First-principles data

Compound & Space group & Case & Theory & Remark & Result & experiment \\
\hline
SmUN$_2$ & P4/mmm, tetragonal & - & r²SCAN & 4f moments left out & highest magnetic moment on any atom 1.66 μ_B; volume magnetization μ$_{0M}$ 0.00 T; abs((N_↑ − N_↓)/(N_↑ + N_↓)) at E$_F$ 0.00 %; energy by which FM order is favored over the best competing order -24 meV per magnetic atom & - \\
lithium ruthenate & C2/m, monoclinic & face: (1 3 1) & a learned potential, on slabs that it relaxed and DFT didn't & - & mean surface energy γ of the equilibrium morphology (slabs relaxed by ML force field, not by DFT) 1.24 J m⁻²; percentage area of the dominant form in the equilibrium habit, from slabs optimised with a machine-learned interatomic potential and not DFT 40.4 %; equilibrium crystal shape (ECS) flatness (slabs relaxed by ML potential, not DFT) 1.16; elongation of the equilibrium crystal shape from slabs relaxed with a machine-learned potential rather than DFT 1.07; sphericity of the equilibrium crystal shape from slabs relaxed with a machine-learning potential rather than DFT 0.89; relative area of the {131} form in the equilibrium morphology (slabs optimised with a machine-learning force field, not by DFT) 40 % & - \\
Ba$_2$HfTiO$_6$ & P4mm, tetragonal & - & evGW0 from r²SCAN & - & lowest direct quasiparticle bandgap at the evGW₀ level 4.92 eV & - \\
lithium zinc thiophosphate & I$\bar{4}$, tetragonal & - & HSE06 & - & calculated energy band gap 3.86 eV & optical gap 3.38 eV (at an unstated temperature) \\
HgZn$_2$Te$_3$ & Cc, monoclinic & gap: HSE06, wavelength: 589, thickness: 500 & r²SCAN+rVV10 with independent particles and HSE06's gap, at long wavelengths & - & long-wavelength refractive index (IPA) 2.94; long-wavelength birefringence in the independent-particle approximation 0.035 & - \\
Hf$_7$ZrO$_{16}$ & P1, triclinic & (01$\bar{1}$) slab & r²SCAN+rVV10 & - & specific surface energy 1.67 J m⁻² & - \\
K$_2$AgAs & Cmcm, orthorhombic & - & HSE06 & - & V/N 30.5 Å3/atom & K2AgAs (C2221): volume 29.86 Å³/atom (diffraction) \\
monoclinic As2Se3 & P21/c & P on Se's site & r²SCAN+rVV10, against HSE06's band edges & - & donor transition level below the conduction band minimum 1.16 eV; acceptor charge transition level referenced to the VBM 0.84 eV; depth of the defect's deepest level from the nearer band edge 0.84 eV; defect emission peak energy 0.64 eV; classical carrier capture barrier ΔE$_b$ 0.18 eV & - \\